Calculated properties

WSSe [P-3m1], sheet, 2 layers
functional: DFT (PBE)
E_vac − E_VBM: 4.40 eV

orthorhombic GeSe, two-dimensional (2D) nanosheet, 4 layers
functional: HSE06@PBE
E_vac − E_VBM: 4.77 eV
measured: GeSe (orthorhombic (GeS-type, Pnma)): ionisation energy 5.47 eV (photoemission)

Ag2BrI [C2/m], (100) surface, 19.2 Å film
functional: revPBE
remark: doubtful: the cells may differ in a second way, such as a distortion that only some of them made, so their differences needn't come from the stated change
E_vac − E_VBM: 4.80 eV

alpha-SnS [Pnma], sheet, 2 layers
functional: DFT-LDA
E_vac − E_VBM: 4.84 eV
measured: SnS (Pnma): ionisation energy 4.71 eV (single crystal, 300 K, XPS)